Computed values

We ran r2SCAN meta-GGA on tetragonal MgZnGe (P4/nmm) and found that its average volume per atom is 17.9 Å³ per atom. We ran r2SCAN+rVV10 on monoclinic Ba3As4O (P21/c) and found that its average volume per atom is 28.3 Å³ per atom. When tetragonal Na3FeH7 (P42/mnm) is calculated with r2SCAN meta-GGA, the average volume per atom is 9.8 Å³ per atom. We ran r2SCAN meta-GGA on trigonal Y6ZnSi2S14 (P3) and found that its average volume per atom is 20.7 Å³ per atom. We ran r2SCAN meta-GGA on monoclinic La2CdPdO6 (P21/c) and found that its average volume per atom is 13.6 Å³ per atom. When orthorhombic TmFe6Ge6 (Immm) is calculated with r2SCAN meta-GGA, the average volume per atom is 14.1 Å³ per atom. When tetragonal NdCo4B4 (P42/n) is calculated with r2SCAN meta-GGA, the average volume per atom is 10.4 Å³ per atom. In experiments on it, the volume is 10.61 Å³/atom (diffraction). When LaPt3Ga2 (P6/mmm) is calculated with r2SCAN meta-GGA, the average volume per atom is 18.3 Å³ per atom. When monoclinic HfMnAu4 (C2/m) is calculated with r2SCAN meta-GGA, the average volume per atom is 17.7 Å³ per atom. When triclinic NpBr4Cl2 (P-1) is calculated with r2SCAN+rVV10, the average volume per atom is 31.8 Å³ per atom. We ran r2SCAN meta-GGA on tetragonal Ba2Zr2O5 (P4/mmm) and found that its average volume per atom is 16.3 Å³ per atom. We ran r2SCAN meta-GGA on monoclinic EuGe(PO4)2 (C2/m) and found that its average volume per atom is 12.2 Å³ per atom. We ran r2SCAN+rVV10 on LiUI6 (P-31m) and found that its average volume per atom is 39.9 Å³ per atom. When Ca8Ag2Au (C2/m) is calculated with r2SCAN meta-GGA, the average volume per atom is 34.3 Å³ per atom. We ran r2SCAN+U+rVV10 on monoclinic NaCaMnCl5 (C2/c) and found that its average volume per atom is 27.1 Å³ per atom. When tetragonal Y2RhAu3Al4 (P-4m2) is calculated with r2SCAN meta-GGA, the average volume per atom is 18.9 Å³ per atom. When triclinic Sr8La3Ru3O21 (P1) is calculated with r2SCAN meta-GGA, the average volume per atom is 14.9 Å³ per atom. When CsNaMoS4 (P21/m) is calculated with r2SCAN+rVV10, the average volume per atom is 28.3 Å³ per atom. When tetragonal Y2RhAg (P4/mmm) is calculated with r2SCAN meta-GGA, the average volume per atom is 21.9 Å³ per atom. We ran r2SCAN meta-GGA on tetragonal ScTiTaO6 (P42nm) and found that its average volume per atom is 11.3 Å³ per atom. We ran r2SCAN+rVV10 on rhombohedral RbK2Ag3P2 (R-3m) and found that its average volume per atom is 26.2 Å³ per atom. When monoclinic MgPtAu (Cm) is calculated with r2SCAN meta-GGA, the average volume per atom is 16.2 Å³ per atom. We ran r2SCAN meta-GGA on orthorhombic NiIrGe2 (Pmc21) and found that its average volume per atom is 14.5 Å³ per atom. We ran r2SCAN meta-GGA on tetragonal Y2ScAg2 (P4/mbm) and found that its average volume per atom is 24.9 Å³ per atom.